First-principles data

With PBE0, we obtain for cubic diamond (carbon) a calculated bandgap energy of 6.04 eV. When it is measured, the band gap is 5.47 eV (diamond, 300 K).
Calculations on HfN2Zr (P-6m2, No. 187) (ε_biax = +1.5% in the (0001) plane) with GGA-PBE yield a strain perpendicular to the (0001) plane of -0.606 %.
With PBE+D3, we obtain for rock-salt SrSe (Fm-3m) a calculated Eg (direct) of 2.827 eV. Measurements on it find a smallest direct gap of 4.47 eV (single crystal, optical spectra).
With PET-OMAD-S (machine-learned potential), we obtain for As5GaSb4 (Cm, No. 8) (remark: without LO-TO splitting) an ω_max(Γ) of 255 1/cm.
Calculations on CN4Si2 (Aea2, No. 41) (ε_biax = +1.2% in the (001) plane) with GFN1-xTB (tight binding) yield an elastic strain energy of 4.152 meV per atom and an avg. in-plane stress (+ = tension) of 3.861 GPa.
With GGA-PBEsol, we obtain for CoFe9Pt2 (P2/m, No. 10) a lattice parameter a of 5.018 Å, a b lattice parameter of 4.022 Å, a unit-cell parameter c of 7.177 Å, a volumetric mass density of 10.92 g/cm3, an average nearest-neighbor distance of 2.463 Å and a conventional unit-cell parameter β of 92.42 degrees.
Calculations on orthorhombic silicon diselenide (Ibam, No. 72) (+1.5% biaxial strain parallel to (001), zero out-of-plane strain) with rev-vdW-DF2 (remark: without LO-TO splitting) yield an ω_max(Γ) of 485 1/cm. As measured, unstrained SiSe2 (bulk chain structure of edge-sharing tetrahedra, Ibam) has a highest zone-centre phonon of 515 cm⁻¹ (Raman).
With r²SCAN+D3(BJ), we obtain for trigonal tellurium a lowest optical-branch frequency at the BZ center (negative for an imaginary mode) of 88.29 1/cm.